Computed values

At the vdW-DF2 level, rhombohedral C1 Li1 N1 O1 [R3m] shows a theoretical bandgap of 4.66 eV.

According to PBEsol, GaBP2 [R3m] (remark: without LO-TO splitting) has a highest phonon wavenumber at q = 0 (without LO–TO splitting) of 750 1/cm.

According to MEAM (force field), cubic Co1 Ni7 [Fm3̄m] (-1% biaxial strain in the (001) plane) has a V/N of 10.9 Å³ per atom.

At the HSE06 level, monoclinic Cu4 Ge1 S8 Si1 Zn2 [C2] (+3% uniaxial strain along [010]) shows a theoretical minimum direct band gap of 2.330 eV.

At the LDA level, trigonal Al3 As1 P2 [P3m1] shows a bulk modulus K of 85 GPa.

According to r²SCAN, monoclinic Al1 As1 S2 [P2/c] (at 3 GPa) has a maximum distance from As to its first-shell neighbors of 2.497 angstrom and a dilatation ΔV/V of -3.521 %.

At the rev-vdW-DF2 level, orthorhombic germanium selenide (+0.75% uniaxial strain along [010]) shows an electron effective mass m* of 0.23 m0.

At the N12-SX level, NiPt3S4 [Fmmm] shows a theoretical bandgap of 1.26 eV.

According to r2SCAN+D4, Rb2HgSe2 [C2/m] (on the lattice of Cs2HgSe2) (remark: doubtful: a control may not isolate what it is meant to, or may not be quite as described) has a reciprocal of the direction-averaged inverse hole effective mass of 1.220 m0.

According to r²SCAN, tetragonal Ge1 Si4 [I4₁/amd] has a bulk modulus K of 92 GPa.

According to r²SCAN, tetragonal Ge1 Ta2 [I4/mmm] has an elastic constant C13 of 118.6 GPa, an elastic constant C33 of 407.9 GPa, an elastic constant C44 of 84.45 GPa, a ν_VRH of 0.287, a longitudinal sound velocity vl (polycrystalline) of 4.805 km/s and a transverse acoustic velocity vT in polycrystalline form of 2.627 km/s.

According to PBEsol, monoclinic Cu1 Ni2 Se6 [C2/m] has a heat of formation of -0.23 eV/atom.

At the PBEsol level, tetragonal CrO (chromium(II) oxide) [P4₂/mmc] shows a largest atomic spin magnetic moment of 3.019 Bohr magnetons, a MCA energy (positive for easy-axis anisotropy) of -0.087 meV per atom, a K_MCA (> 0 for an easy axis) of -1.284 MJ/m³ and a local orbital moment on the most magnetic species of -0.014 Bohr magnetons.

According to PBEsol, Ga3AlNBi3 [Pmm2] has a D(E) averaged from about 0.2 eV below to about 0.2 eV above EF of 0.464 states/eV per atom.

According to HSE06, infinite-layer LaNiO₂ (+0.8% uniaxial strain along [001]) has a V/N of 13.2 Å³ per atom.

According to HSE06+D3, orthorhombic CO (carbon monoxide) [Pnma] (at 2 GPa) has a maximum distance from O to its first-shell neighbors of 1.131 angstrom and a dilatation ΔV/V of -23.75 %.

At the PET-OMAD-S (machine-learned potential) level, tetragonal As1 La2 O8 P1 [I4̄] (remark: doubtful: the cells may differ in a second way, such as a distortion that only some of them made, so their differences needn't come from the stated change) shows a V/N of 13.2 Å³ per atom.

At the PBEsol+DMFT level, monoclinic NaMnO₂ (sodium manganese dioxide) [P2/c] (-1.5% uniaxial strain along [001]) shows a maximum PM-phase persistent d-shell moment of 3.887 Bohr magnetons and a maximum equal-time d-shell moment of 3.966 Bohr magnetons.

According to rev-vdW-DF2, orthorhombic Ba6 Hg1 In3 Zn2 [Immm] (+2.25% shear strain between [010] and [100]) has a D(E) averaged from about 0.4 eV below to about 0.4 eV above EF of 0.759 states/eV per atom.

According to PBEsol+DMFT, tetragonal Fe1 Ga2 Mn1 Ni4 [P4/mmm] (+3% uniaxial strain along [001]) has a maximum PM-phase persistent d-shell moment of 3.486 Bohr magnetons and a maximum equal-time d-shell moment of 3.647 Bohr magnetons.

According to r²SCAN, Y3GaO6 [Cmc21] (+2% biaxial strain in the (001) plane, other dimensions held) (remark: doubtful) has a reciprocal of the direction-averaged inverse hole effective mass of 1.826 m0.

At the PET-OMat-S (machine-learned potential) level, tetragonal In4 Li1 Y5 [P4/mmm] shows a V/N of 26.3 Å³ per atom.

Experiment gives BaZrO3 (Pm-3m) a Debye temperature of 544 K (from elastic constants, ultrasonic pulse echo). At the HSE06 level, BaZrO3 [I4/mcm] (remark: doubtful: two programs disagree under PBEsol) shows a ΘD (elastic) of 533.0 K.

In the lab, Fe0.6Ni0.4 (alloy, Fm-3m) shows an ordered moment of 2.44 μB (polycrystal, for Fe, 298 K, disordered, neutron scattering). In the lab, Ni0.4Fe0.6 (alloy, Fm-3m) shows a magnetic anisotropy constant of 0.001 MJ/m³ (single crystal, 298 K, nominal composition). At the PBEsol level, trigonal Fe3 Ni2 [P3̄m1] shows a D(E) averaged from about 0.2 eV below to about 0.2 eV above EF of 1.022 states/eV per atom, a spin polarization around the Fermi energy of -79.40 %, a largest atomic spin magnetic moment of 2.751 Bohr magnetons, a MCA energy (positive for easy-axis anisotropy) of -0.020 meV per atom, a K_MCA (> 0 for an easy axis) of -0.264 MJ/m³ and a local orbital moment on the most magnetic species of 0.062 Bohr magnetons.